## NiPd3As8 (R-3)
r2SCAN results
shear modulus: 64.7 GPa
Young's modulus: 165 GPa
Poisson ratio: 0.28
density: 7.66 g/cm³
hydrostatic bulk modulus: 123 GPa
universal anisotropy index: 0.61

## CaMnO3 (P6322)
r²SCAN+U results
shear modulus: 58.7 GPa
Young's modulus: 151 GPa
Poisson ratio: 0.28
density: 3.76 g/cm³
hydrostatic bulk modulus: 113 GPa
universal anisotropy index: 0.71
expt.: CaMnO3 (orthorhombic perovskite, Pnma): bulk modulus 173.4 GPa (powder, synchrotron XRD in diamond anvil cell)

## beta-Zr2O(PO4)2
r2SCAN results
shear modulus: 65.7 GPa
Young's modulus: 173 GPa
Poisson ratio: 0.32
density: 3.73 g/cm³
hydrostatic bulk modulus: 159 GPa
universal anisotropy index: 0.74

## Sr2AgSi3 (Fmmm)
r2SCAN results
shear modulus: 47.4 GPa
Young's modulus: 113 GPa
Poisson ratio: 0.20
density: 4.25 g/cm³
hydrostatic bulk modulus: 59.9 GPa
universal anisotropy index: 0.50

## Y2Pt2Ag (P4/mbm)
r2SCAN results
shear modulus: 35.3 GPa
Young's modulus: 95.3 GPa
Poisson ratio: 0.35
density: 10.4 g/cm³
hydrostatic bulk modulus: 106 GPa
universal anisotropy index: 0.37

## Nb2VB2 (P4/mbm)
r2SCAN results
shear modulus: 192 GPa
Young's modulus: 460 GPa
Poisson ratio: 0.20
density: 7.30 g/cm³
hydrostatic bulk modulus: 257 GPa
universal anisotropy index: 0.05

## CaPt8P2 (C2/m)
r2SCAN results
shear modulus: 55.4 GPa
Young's modulus: 152 GPa
Poisson ratio: 0.37
density: 15.5 g/cm³
hydrostatic bulk modulus: 195 GPa
universal anisotropy index: 0.26

## YPt4Ga6 (P-6m2)
r2SCAN results
shear modulus: 35.9 GPa
Young's modulus: 99.7 GPa
Poisson ratio: 0.39
density: 11.5 g/cm³
hydrostatic bulk modulus: 147 GPa
universal anisotropy index: 0.47

## KMoSbO5 (P2_1/c)
r2SCAN results
shear modulus: 16.1 GPa
Young's modulus: 40.6 GPa
Poisson ratio: 0.26
density: 3.94 g/cm³
hydrostatic bulk modulus: 26.2 GPa
universal anisotropy index: 0.99

## YPt2In7 (I4/mmm)
r2SCAN results
shear modulus: 34.7 GPa
Young's modulus: 90.9 GPa
Poisson ratio: 0.31
density: 9.17 g/cm³
hydrostatic bulk modulus: 79.5 GPa
universal anisotropy index: 0.09

## AgI (F-43m)
r²SCAN+rVV10 results
shear modulus: 4.1 GPa
Young's modulus: 11.7 GPa
Poisson ratio: 0.44
density: 5.63 g/cm³
hydrostatic bulk modulus: 32.2 GPa
universal anisotropy index: 1.9
expt.: density 5.64 g/cm³ (miersite), bulk modulus 24.3 GPa (zincblende); AgI (wurtzite, P63mc): shear modulus 4.39 GPa (298 K, Hill average of measured single-crystal constants, ultrasonic pulse), Poisson's ratio 0.413 (298 K, Hill average of measured single-crystal constants, ultrasonic pulse); AgI (β, P63mc): Young's modulus 12 GPa

## Ca3Ag2In9 (Immm)
r2SCAN results
shear modulus: 24.3 GPa
Young's modulus: 62.9 GPa
Poisson ratio: 0.29
density: 6.51 g/cm³
hydrostatic bulk modulus: 50.5 GPa
universal anisotropy index: 0.61